In the lab, EuTa2O6 (Pmmm) shows a volume of 13.02 Å³/atom (diffraction). Within DFT (r2SCAN), EuTa2O6 (P-31m) is found to have a volume of 14.1 Å³/atom.
Within DFT (r2SCAN), KBe4SbO7 (P63mc) is found to have a volume of 8.9 Å³/atom.
Within DFT (r2SCAN), LiCuMgF6 (P-31c) is found to have a net magnetic moment of 0.00 μB/atom.
Within DFT (r2SCAN), Na2Al3Ti2O9 (Cm) is found to have a largest atomic moment of 0.32 μB, a magnetisation of 0.00 T and a lead of parallel spins over the best other order of -5 meV per magnetic atom.
CsFeCrF6 (Imma) was studied in r2SCAN+U, where its density equals 4.15 g/cm³ and its energy above competing phases equals -29 meV/atom.
Within HSE06+D3, Li2Hg2S3 (I213) is found to have a computed least direct gap of 2.25 eV, a density of 5.03 g/cm³ and an energy above competing phases of 145 meV/atom.
Ni2PdCl6 (P21/m) was studied in DFT (PBE), where its computed least direct gap equals 1.26 eV.
Li6Mn7O16 (C2/m) was studied in r2SCAN+U, where its volume equals 10.0 Å³/atom.
MgMnGe (P4/nmm) was studied in r2SCAN+rVV10, where its formation energy equals -0.31 eV/atom.
KHg2InO4 (P-1) was studied in DFT (r2SCAN), where its computed least direct gap equals 1.91 eV.
Within r2SCAN+U, MnFeO3 (C2) is found to have a largest altermagnetic splitting of 0.19 eV, a mean altermagnetic splitting of 0.051 eV and a lead of the best altermagnetic order over the best other of 37.8 meV per magnetic atom.
Within DFT (r2SCAN), Lu2Co15Cu2 (C2/m) is found to have a net magnetic moment of 1.33 μB/atom.
K2CrTe2 (C2/m) was studied in DFT (r2SCAN), where its formation energy equals -0.89 eV/atom.
Within DFT (PBE), LuHBr2 (P63/mmc) is found to have a formation energy of -1.45 eV/atom.
Within DFT (r2SCAN), NiBe5 (F-43m) is found to have a volume of 8.1 Å³/atom.
W5Os9Ga2B4 (Cmmm) was studied in DFT (r2SCAN), where its net magnetic moment equals 0.00 μB/atom.